DFT results

With LDA (VWN), we obtain for Hf4Zr2TiN7 (R3m) a density of states within about 0.4 eV of the Fermi energy of 0.339 states/eV per atom.
Calculations on a neutral vacant aluminum site (12-fold site) in Al6CaPd4 (P-6m2) (33-atom simulation cell, with respect to the elemental phases) with PET-OMAD-S (machine-learned potential) yield a defect formation energy of 1.89 eV.
Calculations on the (100) surface of MgAg2GeTe4 (I-42m) (15.8 Å film) with mBEEF yield a conduction band minimum below the vacuum level of 5.46 eV.
With OFR2, we obtain for scheelite-type AsO4Pr a largest local spin magnetic moment μ_spin of 1.777 μB.
With hybrid DFT (HSE06), we obtain for a neutral cadmium-on-zinc antisite (site 5 of 5) in CdHgTe7Zn5 (R3m) (42-atom supercell) a computed widest gap in the density of states around E_F of 1.344 eV and a computed energy gap between occupied and unoccupied states of 1.344 eV.
Calculations on CrRh3 (P-6m2) with r²SCAN-L yield a density of states within about 0.4 eV of the Fermi energy of 1.135 states/eV per atom.
Calculations on N substituting for O (3-fold site) in V2O5 (C2/m) (1 in 20) with r²SCAN+rVV10 yield a substitution energy of 4.62 eV.
With DFT (PBEsol), we obtain for AlSiSrZn2 (C2) a density of states within about 0.4 eV of the Fermi energy of 0.233 states/eV per atom.
With SG4, we obtain for Sb3Sn4Te (Cmmm) a density of states within about 0.4 eV of the Fermi energy of 0.493 states/eV per atom.
With DFT (PBEsol), we obtain for a vanadium atom occupying a chromium lattice site in CrN2W (Cm) (substituted fraction x = 1/8) a substitution energy of -1.18 eV.
Calculations on a neutral vacant indium site (site 2 of 5) in Ag3In5Sn (Cm) (27-atom supercell) with DFT (LDA) yield a density of states within about 0.4 eV of the Fermi energy of 0.419 states/eV per atom.
With DFT (PBEsol), we obtain for a neutral vacant magnesium site (site 1 of 2) in Cd3Mg2Se6Zn (Cm) (36-atom simulation cell, with respect to the elemental phases) (remark: doubtful) a defect formation energy of 4.78 eV.
Calculations on Na substituting for Sr in Sr2RuRhO6 (R-3) (1 in 6) with DFT (r2SCAN) (remark: doubtful: it includes the strain energy of another functional's geometry) yield a substitution energy of 3.87 eV.
With SevenNet-0 (machine-learned potential), we obtain for Al2OTi6 (P-3m1) a lowest zone-center optical phonon frequency (negative if imaginary) of 24.99 cm^-1.
With DFT (r2SCAN), we obtain for a neutral yttrium-on-indium antisite (site 3 of 3) in In3N8Sc3Y2 (P-4m2) (32-atom supercell) a computed widest gap in the density of states around E_F of 1.288 eV and a computed energy gap between occupied and unoccupied states of 1.288 eV.
With DFT (r2SCAN), we obtain for a (001) film of FeCoNi (about 11 Å thick (on the ordered crystal's own axes), with Al for the outermost Fe) a total magnetic moment per atom of 1.34 μB per atom.
Calculations on Ru3Te6V (R-3) with DFT (r2SCAN) yield a bulk modulus K of 84 GPa.
Calculations on a neutral vacant sulfur site (site 2 of 3) in Pt2S3Se3Ta (P3m1) (36-atom supercell) with HSEsol yield a density of states within about 0.4 eV of the Fermi energy of 0.249 states/eV per atom.
Calculations on Mg4Pt2Y (P42/mnm) with DFT (r2SCAN) yield a density of states within about 0.4 eV of the Fermi energy of 0.504 states/eV per atom.
With B1WC, we obtain for a zinc atom occupying an aluminum lattice site (site 1 of 2) in AlN3ScY (P3m1) (substituted fraction x = 1/8) a computed energy gap between occupied and unoccupied states of 0.000 eV.
With DFT (PBEsol), we obtain for a neutral interstitial xenon atom in Pd6Sb4Y (P-6m2) (33-atom supercell) a density of states within about 0.4 eV of the Fermi energy of 0.399 states/eV per atom.
With DFT (r2SCAN), we obtain for the (001) surface of Nb2WMo6 (C2/m) (9.8 Å film) a WF of 3.65 eV.
Calculations on Mg6SSe5Te2Zn2 (Fmm2) with DFT (r2SCAN) yield an energy of mixing ΔE_mix (reference states: Mg3ZnSe3Te and Mg3ZnS3Te, both in space group Pmm2) of -0.436 meV/atom.
With r²SCAN+rVV10, we obtain for CuMoO4 (Cmcm) a mean atomic volume of 12.5 Å^3/atom. Experimentally, CuMoO4 (P-1) has a volume of 11.13 Å³/atom (diffraction).